MACE-MPA-0 (machine-learned potential) predicts that GeN₄Si₂ (R3m) (P = 8 GPa) has a volume of 8.7 Å³/atom.
LDA gives delta-WN (P-6m2) (-0.8% uniaxial strain along [1-100]) a volume of 9.9 Å³/atom. Measurements on unstrained WN (P-6m2) find a volume of 10.23 Å³/atom (diffraction).
HSE06@PBE gives YGaAl2N4 (P-42m) (+1% uniaxial strain along [001], other dimensions held) a theoretical smallest direct gap of 3.729 eV.
GGA-PBEsol predicts that CdGeNa₂O₄ (Pmm2) (remark: without LO-TO splitting) has a highest zone-center phonon of 596 cm-1.